DFT results

CuK2P2Rb3 (R-3m) by WC → ΔH_f -0.3 eV per atom
ordered Zn0.5Cd0.5SbTe2Cl (C2/m) by HSE06 → ΔH_f -0.4 eV per atom
CePdP (P63/mmc) by PET-OMat-S (machine-learned potential) → ΔH_f -1.2 eV per atom
Ag4La5Sn (P4/mmm) by vdW-DF3-opt1 (remark: doubtful: it includes the strain energy of another functional's geometry) → ΔH_f -0.4 eV per atom
ordered Ta0.5Nb0.5Au (Cmm2) by PET-OMat-S (machine-learned potential) → ΔH_f -0.1 eV per atom
In3Sc2Sr (P4/mmm) by MACE-MPA-0 (machine-learned potential) → ΔH_f -0.4 eV per atom
Ba2WO5 (Pnma) by optB88-vdW (remark: doubtful: it includes the strain energy of another functional's geometry) → ΔH_f -3.1 eV per atom
MoSi4Ti5 (P4/m) by PBEsol → ΔH_f -0.8 eV per atom
MgRu2Ta (Fm-3m) by r2SCAN → ΔH_f -0.4 eV per atom
Hf5Si4 (P63/mcm) by LDA → ΔH_f -0.8 eV per atom
BaLi2SSiTe3 (Cm) by LDA → ΔH_f -1.0 eV per atom
AgAu2RhSc4 (R-3m) by PBEsol → ΔH_f -0.7 eV per atom
ClCsHRb (R3m) by SevenNet-l3i5 (machine-learned potential) → ΔH_f -1.1 eV per atom
fluorite-type PtAl2 (Fm-3m) by PBEsol → ΔH_f -0.9 eV per atom; vs measured: formation enthalpy -252 kJ/mol (quoted from the de Boer and Pretorius compilations)
V2Nb2C3Si (P3m1) by TM (remark: doubtful: it includes the strain energy of another functional's geometry) → ΔH_f -0.6 eV per atom
BeHg4Te5 (I-4) by SevenNet-l3i5 (machine-learned potential) → ΔH_f -0.2 eV per atom
ZrIrP (Pnma) by r2SCAN+SOC (remark: doubtful: it includes the strain energy of another functional's geometry) → ΔH_f -1.2 eV per atom
CaMnOS (Cmc21) by r2SCAN (remark: not the ground state) → ΔH_f -2.2 eV per atom
ordered BaPdSe1.5S0.5 (Pm) by PBEsol → ΔH_f -1.2 eV per atom
BrLaO (P4/nmm) by r2SCAN → ΔH_f -3.4 eV per atom
Ga2O5Si (Cmcm) by r2SCAN → ΔH_f -2.3 eV per atom
WSi2O6 (C2/c) by HSE06 → ΔH_f -2.4 eV per atom
Hg2OS (I-42d) by r2SCAN → ΔH_f -0.2 eV per atom
ordered Ba0.5Ca0.5Rh3Ge2 (P6/mmm) by LDA → ΔH_f -0.7 eV per atom